## rock salt ScN(001) surface in Fm-3m, 15.7 Å thick
DFT-PBEsol results
electronic density of states near the Fermi level (within about 0.2 eV): 0.017 states/eV per atom

## LaPt2GeSi(100) surface in P4/nmm, 6.5 Å thick
DFT-PBEsol results
remark: doubtful: it includes the strain energy of another functional's geometry
surface energy per unit area: 1.41 J m⁻²

## HgTe in P3221, substitutional I impurity at the Te site, 1-in-12 replacement
DFT-r2SCAN results
theoretical maximum gap around the Fermi energy: 0.580 eV
theoretical HOMO-LUMO energy gap ΔEHL: 0.000 eV
lab value: undoped HgTe (F-43m): band gap = 0 eV (a semimetal, at an unstated temperature)

## rock salt ScS(110) surface, 9.1 Å thick
optB86b-vdW results
remark: doubtful: it includes the strain energy of another functional's geometry
surface energy per unit area: 1.29 J m⁻²